First-principles data

MS-PBEl run on Rh₃V in Pm3̄m, +1.6% biaxial strain in the (001) plane (remark: doubtful: the average over energy may be far from the value at the Fermi level itself, and can even change the other way) finished: near-Fermi-level density of states (DOS, window half-width ≈ 0.2 eV) = 0.527 states/eV per atom
MACE-MPA-0 (machine-learned potential) run on RhIrTa₆ in Pm3̄ finished: bulk modulus K = 302 GPa
HSE06 run on Y2Sb2Te3 in R-3m finished: near-Fermi-level density of states (DOS, window half-width ≈ 0.2 eV) = 0.821 states/eV per atom
HSE06 run on ZrAgPO₅ in C2/c finished: calculated band gap = 4.70 eV
HISS run on U₃Si₂C₂ in I4/mmm finished: near-Fermi-level density of states (DOS, window half-width ≈ 0.2 eV) = 0.282 states/eV per atom, spin polarisation of the electronic states near the Fermi level = 20.91 %, largest local spin magnetic moment μ_spin = 1.792 μ_B
r2SCAN run on Ba2Mn2Rh2As3P in C2 finished: d_min(Rh–first shell) = 2.264 angstrom, longest Rh bond length in the first coordination shell = 2.390 angstrom
rVV10 run on VTiSTe₃ in P3m1, on the lattice of TiTaSTe3 finished: magnetic moment = 0.21 μB per atom
rigid-ion Morse (force field) run on tin dioxide in P6₃/mmc finished: average volume per atom = 29.0 A^3/atom [measured: SnO2 (P42/mnm): volume 11.92 Å³/atom (diffraction)]
HSE06 run on BaBe2ZnB2O6F2 in P-3 finished: average volume per atom = 10.2 A^3/atom
HSE06 run on lead metastannate in P4/mbm finished: calculated band gap = 2.96 eV [measured: PbSnO3 (Fd-3m): band gap 2.8 eV (powder, UV-vis diffuse reflectance)]
MACE-MPA-0 (machine-learned potential) run on RhIrMn₃Se₈ in Cm (remark: not the ground state) finished: average volume per atom = 22.4 A^3/atom
r2SCAN run on Sn3SiC in Ima2 finished: longest C bond length in the first coordination shell = 1.678 angstrom
r2SCAN run on PdCoFe₂ in Cmmm finished: magnetic moment = 1.99 μB per atom
WC run on AgAuNi₂Sb₄ in P2/m finished: average volume per atom = 20.1 A^3/atom
r2SCAN run on AlScAgLiSe₄ in Aem2 (remark: doubtful) finished: average electron effective mass = 0.41 m₀
LDA run on Pt4NiCd in P4/mmm finished: lowest ω_opt(Γ) (< 0 if imaginary) = 58.12 1/cm
PBEsol run on RuLaSr₂O₆ in P1̄ finished: average volume per atom = 14.5 A^3/atom
vdW-DF-cx run on Mn₃WTi₂ in P4/mmm finished: magnetic moment = 0.09 μB per atom
Stillinger-Weber (force field) run on Hg₄SSeTe₂ in I4̄, +2.4% biaxial strain in the (100) plane, other dimensions held finished: E_strain = 11.32 meV atom⁻¹, mean biaxial stress (tension positive) = 2.405 GPa
HSE06 run on AlGa₂InP₄ in I4̄ finished: cell length a = 5.575 angstrom, lattice parameter c = 11.12 angstrom, theoretical density = 3.894 g/cm^3, average nearest-neighbor distance = 2.389 angstrom
PBEsol run on Sc3Ag3VTe8 in R-3m, at 1.5 GPa finished: near-Fermi-level density of states (DOS, window half-width ≈ 0.4 eV) = 0.408 states/eV per atom, spin polarisation of the electronic states near the Fermi level = 48.55 %, largest local spin magnetic moment μ_spin = 1.787 μ_B
r2SCAN run on In₃PAs₂ in Imm2, +1.6% biaxial strain in the (001) plane finished: average volume per atom = 27.9 A^3/atom
PBEsol run on lead telluride in P6₃mc, on the lattice of HgTe finished: average nearest-neighbor distance = 2.814 angstrom, average nearest-neighbor distance at the 4-coordinate Pb site = 2.823 angstrom
PBEsol run on Ni₄AgPtFe₂ in P4/mmm finished: theoretical density = 11.16 g/cm^3, average nearest-neighbor distance = 2.557 angstrom, cell length a = 3.680 angstrom, lattice parameter c = 7.135 angstrom, average nearest-neighbor distance at the 12-coordinate Ag site = 2.583 angstrom
PET-MAD-S 1.6 (machine-learned potential) run on Be₄HgSSe₄ in R3m finished: single-crystal elastic constant C44 = 39.43 GPa, isotropic Poisson ratio (VRH) = 0.247, longitudinal wave speed cL in a polycrystal = 4.907 km s⁻¹, isotropic aggregate VS = 2.843 km s⁻¹, Debye temperature ΘD from the average sound velocity = 354.1 K
BLYP run on InNaAs in C2/m, -0.5% biaxial strain in the (001) plane finished: near-Fermi-level density of states (DOS, window half-width ≈ 0.2 eV) = 0.074 states/eV per atom
rMS-RPBEl run on CV₂ in P3̄m1, -2.4% uniaxial strain along [0001] finished: near-Fermi-level density of states (DOS, window half-width ≈ 0.2 eV) = 0.462 states/eV per atom, Fermi velocity averaged over the Fermi surface = 2.339 10⁵ m/s
evGW0@PBEsol run on silicon tetrafluoride in C2/c, on the lattice of GeF4 finished: calculated Eg^dir = 13.62 eV
WC run on Lu₅SbBi₄ in I4/m finished: near-Fermi-level density of states (DOS, window half-width ≈ 0.2 eV) = 0.157 states/eV per atom
LDA run on C₃H₉ClSi in P2₁/m, +5.4% shear strain between [001] and [010] finished: calculated Eg^dir = 5.485 eV
SevenNet-l3i5 (machine-learned potential) run on Hf2Re3Fe in R-3m finished: single-crystal elastic constant C44 = 5.85 GPa, isotropic Poisson ratio (VRH) = 0.464
SevenNet-0 (machine-learned potential) run on B20 manganese monosilicide, at 15 GPa finished: average volume per atom = 10.7 A^3/atom [measured: MnSi (P213) at ambient pressure: volume 11.82 Å³/atom (diffraction)]